First-principles data

In$_{2}$Au$_{3}$P$_{5}$ [R3m, No. 160] by MACE-MPA-0 (machine-learned potential) (remark: without LO-TO splitting) -> highest phonon wavenumber at q = 0 (without LO–TO splitting) 255 cm^-1
TiCu$_{2}$Pt$_{2}$ [I4/mmm, No. 139] by MACE-MPA-0 (machine-learned potential) (remark: without LO-TO splitting) -> highest phonon wavenumber at q = 0 (without LO–TO splitting) 257 cm^-1
LaAu$_{2}$Ge$_{2}$ [I4/mmm, No. 139] by DFT (r2SCAN) (remark: without LO-TO splitting) -> highest phonon wavenumber at q = 0 (without LO–TO splitting) 243 cm^-1
Zn$_{6}$Te$_{5}$S [Cm, No. 8], +2% biaxial strain in the (001) plane by rVV10 (remark: without LO-TO splitting) -> highest phonon wavenumber at q = 0 (without LO–TO splitting) 238 cm^-1
gallium sesquisulfide [Fddd, No. 70] by DFT (r2SCAN) (remark: without LO-TO splitting) -> highest phonon wavenumber at q = 0 (without LO–TO splitting) 357 cm^-1; vs lab value: Ga2S3 (Cc): highest zone-centre phonon = 411 cm⁻¹ (powder, infrared spectroscopy)
LaAgCdSb$_{2}$ [P3m1, No. 156] by DFT (r2SCAN) (remark: without LO-TO splitting) -> highest phonon wavenumber at q = 0 (without LO–TO splitting) 143 cm^-1
B4P3Sb [P3m1], +0.5% uniaxial strain along [1-100] by DFT-PBEsol (remark: without LO-TO splitting) -> highest phonon wavenumber at q = 0 (without LO–TO splitting) 789 cm^-1
Ba$_{3}$Pd$_{3}$Zn$_{3}$CdSi$_{2}$ [Cm, No. 8] by DFT-PBEsol (remark: without LO-TO splitting) -> highest phonon wavenumber at q = 0 (without LO–TO splitting) 299 cm^-1